Calculated properties

| compound | symmetry | method | magnetization M [μB/atom] | measured |
|---|---|---|---|---|
| rhombohedral Ca3Ta3VN8 | R-3m | r2SCAN | 0.09 | - |
| inverse Heusler Fe2CuAl | - | r2SCAN | 1.25 | saturation moment per atom 0.825 μB (polycrystal, 5 K, SQUID magnetometry at 5 T) |
| monoclinic Na5Nb2F13 | C2/m | r2SCAN | 0.00 | - |
| orthorhombic MgV2O4 | Pbcm | r2SCAN+U | 0.00 | - |
| monoclinic Tl3LaCe2Se6 | C2/m | r2SCAN+rVV10 | 0.00 | - |
| orthorhombic Fe3Ni2Rh | Cmmm | r2SCAN | 1.83 | - |
| monoclinic Ni2ScTe3 | P2_1/m | r2SCAN+rVV10 | 0.00 | - |
| orthorhombic La7Co2In2 | Cmmm | r2SCAN | 0.00 | - |
| trigonal Ni7Au2 | P-31m | r2SCAN | 0.57 | - |
| orthorhombic CsUIrO6 | Imma | r2SCAN | 0.00 | - |
| trigonal KMgMnBr6 | P-31c | r2SCAN+U+rVV10 | 0.44 | - |
| Li3U2PuS6 | C2/m | r2SCAN | 0.92 | - |
| HfTaCo2 | Cmcm | r2SCAN | 0.72 | - |
| HfV6Sn4 | R-3m | r2SCAN | 0.03 | - |
| tetragonal gadolinium disilicide (GdSi2) | I4_1/amd | r2SCAN | 0.00 | - |
| Zr5Al3S | P63/mcm | r2SCAN | 0.03 | - |
| orthorhombic SrZrNi10 | Pmmm | r2SCAN | 0.33 | - |
| triclinic TlUH2Cl8 | P-1 | r2SCAN+rVV10 | 0.08 | - |
| rhombohedral Ba2MnMoO6 | R-3m | r2SCAN+U | 0.00 | - |
| tetragonal Y5Ru2Sn | I4/mcm | r2SCAN | 0.09 | - |
| monoclinic Cu3(OH)2F4 | P2_1/c | r2SCAN | 0.09 | - |
| HfCoPdZn | F-43m | r2SCAN | 0.00 | - |
| monoclinic Cs3Rb2PuO6 | C2/m | r2SCAN | 0.08 | - |
| monoclinic Na2BaHgF8 | P2/m | r2SCAN | 0.00 | - |
| K2FeO4 | Pnma | r2SCAN+U | 0.00 | - |
| monoclinic VWP4 | Cm | r2SCAN | 0.10 | - |
| monoclinic NaMn2S4 | P2/m | r2SCAN | 0.00 | - |
| tetragonal Cd4MnTe5 | I-4 | r2SCAN+rVV10 | 0.00 | - |
| hexagonal UReB3 | P6_3/mmc | r2SCAN | 0.00 | - |
| Cu7Mn11O24 | C2/m | r2SCAN+U | 0.86 | - |
| trigonal KCoScF6 | P312 | r2SCAN+U | 0.33 | - |
| tetragonal CuGa3Cr8Se16 | P-4m2 | r2SCAN | 0.91 | - |